Calculated properties

At the PET-MAD, harmonic, on a structure that the potential relaxed and DFT didn't level, diamond cubic Si [Fd3̄m] shows a TO phonon frequency at Γ of 510 1/cm and a longitudinal optical phonon frequency at the Γ point of 510 1/cm. As measured, it has a zone-centre TO phonon of 520 cm⁻¹ (diamond, single crystal, Raman) and a zone-centre LO phonon of 520 cm⁻¹ (diamond, degenerate with TO, Raman).

At the HSE06+D3 level, spinel CoCr₂O₄ (remark: D3 may have made this false; of the electrons alone, at long wavelengths) shows a n of 2.17 and a n_max − n_min of 0.000.

At the OFR2 level, bromargyrite (AgBr) shows a bulk elastic modulus of 50 GPa. Measurements on it find a bulk modulus of 40.5 GPa (rock salt, single crystal, 300 K, adiabatic, from single-crystal elastic constants, ultrasonic pulse).

According to r²SCAN+D4, Rb2ZrF6 [P-3m1] (remark: the highest of several in any direction) has a longitudinal optical phonon frequency at the Γ point of 585 1/cm.

At the optB86b-vdW level, rock salt YSb [Fm3̄m] shows an elastic stiffness constant C33 of 151 GPa, an elastic stiffness constant C44 of 24.9 GPa and an elastic stiffness constant C66 of 24.9 GPa.

According to rVV10, Be₄B [P4/nmm] has a formation energy of 0.00 eV/atom. Experimentally, Be4B (P4/nmm) has a formation enthalpy of -0.163 eV/atom (298 K).

At the vdW-DF3-opt2 level, B2 HfRu [Pm-3m] shows a volume of 16.7 Å³ per atom. In experiments on it, the volume is 16.90 Å³/atom (diffraction).

At the r²SCAN level, KSi₂P₃ [C2/c] shows a cohesive energy per atom of 3.84 eV/atom.

At the BLYP level, 1T-TiS₂ (remark: it relaxed far from the starting structure) shows a length of lattice vector a of 3.499 Å and a unit-cell parameter c of 11.475 Å. When it is measured, a = 3.4 Å (powder X-ray diffraction).

At the DFT-LDA level, L21 Cu₂NiSn shows a volume of 12.9 Å³ per atom. Experiment gives Cu2NiSn (Fm-3m) a volume of 13.26 Å³/atom (diffraction).

At the MACE-MPA-0 (a learned potential that was trained on PBE), at its own relaxed structure and not DFT's level, α-AlH₃ shows a volume of 8.9 Å³ per atom. In experiments on AlH3 (Pnnm), the volume is 9.52 Å³/atom (293 K, diffraction).

According to GGA-PBE, chalcopyrite ZnSiAs₂ has a volume of 22.2 Å³ per atom.

According to r²SCAN, corrected for spin-orbit coupling, tetragonal TlInTe2 [I4/mcm] has a theoretical band gap E_g of 0.82 eV. In experiments on it, the band gap is 0.86 eV (indirect).

According to CAM-B3LYP, zinc blende AlP (structure from r2SCAN relaxation) has a theoretical E_g^dir of 6.94 eV. Measurements on it find a smallest direct gap of 3.62 eV.

At the OFR2 level, Nb₄AlC₃ [P6₃/mmc] shows a length of lattice vector a of 3.138 Å and a unit-cell parameter c of 24.206 Å. Measurements on Nb4AlC3 (P63/mmc) find a = 3.13, c = 24.12 Å.

At the PBEsol with ACBN0's U's level, Zn₂Mo₃O₈ [P6₃mc] (structure optimized with r2SCAN+U) shows a theoretical band gap E_g of 1.83 eV. As measured, it has a band gap of 1.55 eV (single crystal, photoelectrochemical photocurrent spectrum).

At the rVV10 level, BaIrO₃ [Pm3̄m] shows a length of lattice vector a of 4.086 Å. As measured, it has a = 4.101 Å (diffraction).

At the r²SCAN level, Li₃N [P6/mmm] shows a cohesive energy per atom of 2.83 eV/atom.

According to r²SCAN, TiBr₄ [Pa3̄] has a formation energy of -1.38 eV/atom. As measured, it has a formation enthalpy of -619.7 kJ/mol (298 K).

According to LAK, chalcopyrite CuGaS₂ has an elastic stiffness constant C33 of 112 GPa, an elastic stiffness constant C44 of 55.6 GPa and an elastic stiffness constant C66 of 56.1 GPa.

At the B3LYP level, fluorite TbO₂ [Fm3̄m] (4f electrons treated as valence) shows a theoretical E_g^dir of 2.59 eV. As measured, TbO2 (Fm-3m) has an optical gap of 2.0 eV (for charge transfer from O 2p to Tb 4f, at an unstated temperature, by diffuse reflectance).

According to BEEF-vdW, with its ensemble's spread, 1T-ZrS2 [P-3m1] has a formation energy of -1.58 eV/atom. Experiment gives it a formation enthalpy of -138 kcal/mol (298 K).

At the HSE level, Ta5Ge3 [I4/mcm] shows a length of lattice vector a of 6.643 Å and a unit-cell parameter c of 11.861 Å. As measured, it has a = 6.6, c = 12.01 Å (α, tetragonal).

At the PBE0 level, hexagonal YAlO₃ shows a length of lattice vector a of 3.453 Å and a unit-cell parameter c of 11.331 Å. When it is measured, a = 3.678, c = 10.52 Å (hexagonal).

According to r²SCAN+D3, GdIn3 [Pm-3m] has a volume of 24.3 Å³ per atom.

At the revTPSS level, cubic Laves phase HoRh₂ shows a length of lattice vector a of 7.427 Å. Experiment gives it a = 7.425 Å (diffraction).

At the vdW-DF-cx level, cubic PbF₂ shows a bulk elastic modulus of 73 GPa. In the lab, it shows a bulk modulus of 61.1 GPa (cubic, 300 K).

At the PBE+D3 level, Ca2CuO3 [Immm] shows a length of lattice vector a of 3.234 Å, a unit cell dimension b of 3.795 Å and a unit-cell parameter c of 12.096 Å. Experimentally, Ca2CuO3 (Immm) has a = 3.259, b = 3.779, c = 12.239 Å (diffraction, on the paper's own axes).

According to GGA-PBE, Ag₅IO₆ [R3̄c] has a formation energy of -0.15 eV/atom.

At the revPBE+D3 level, cubic CrN (remark: in its own antiferromagnetic order) shows a net magnetization of 0.00 Bohr magnetons per atom.

According to r²SCAN, Sr₂Bi₂O₅ [Pnma] has a length of lattice vector a of 14.389 Å, a unit cell dimension b of 6.184 Å and a unit-cell parameter c of 7.671 Å. Measurements on it find a = 14.307 Å (powder XRD, on the paper's own axes).

According to r²SCAN+D4, CuAs2O4 [P42/mbc] has a formation energy of -1.15 eV/atom.